Computed values

Compound	Symmetry	System	Theory	Remark	Result	expt.
RuIrNiCu	Pmm2	-1% uniaxial strain along [100]	PBE	-	longest distance from Ni to its first shell of neighbours 2.684 Å	-
hexagonal WC	#187	-	PBE	without LO-TO splitting	highest zone-center phonon 606 cm⁻¹	-
GaAlSb2	P-4m2	on the lattice of GaAlBi2	PET-MAD-S 1.6 (machine-learned potential)	-	bulk modulus 33 GPa	-
Ni5Si3	Cmmm	-	MACE-MPA-0 (machine-learned potential)	-	volume 11.0 Å³ per atom	-
MoGeSi	I4mm	-0.75% biaxial strain in the (001) plane	PBEsol	-	calculated band gap 0.00 eV	-
trigonal Se3 Te1 W2	#156	under uniaxial strain of +1.2% in the [1-100] direction	rev-vdW-DF2	-	volume 21.9 Å³ per atom	-
monoclinic Cd2 S7 Se1 Zn6	#8	(010) biaxial strain, ε_∥ = +1.5%, ε_⊥ = 0	PBEsol	-	calculated smallest direct gap 1.258 eV	-
cubic Ge1 Hf1	#216	-	rev-vdW-DF2	without LO-TO splitting	highest zone-center phonon 199 cm⁻¹	-
tetragonal Fe3 Pd2	#139	-	TPSS	-	density of states within about 0.2 eV of the Fermi level 0.650 states/eV per atom; spin polarisation near the Fermi level -42.54 %; largest spin moment on one atom 2.831 μB	-
monoclinic S3 Se1 Sn2	#8	Cm ordered phase, 33% dissimilar pairs	MACE-MPA-0 (machine-learned potential)	doubtful: it includes the strain energy of another functional's geometry	formation energy -0.36 eV per atom	-
trigonal Lu1 O6 Sc2 Y1	#156	-	SevenNet-l3i5 (machine-learned potential)	without LO-TO splitting	highest zone-center phonon 588 cm⁻¹	-
cubic RbNiF3	-	-	r²SCAN	-	lattice constant a 4.059 Å; density 4.995 g/cm³; mean distance to the nearest neighbour 2.198 Å	a = 4.074 Å; RbNiF3 (6H, P63/mmc): density = 4.74 g/cm³ (powder, X-ray density, X-ray diffraction)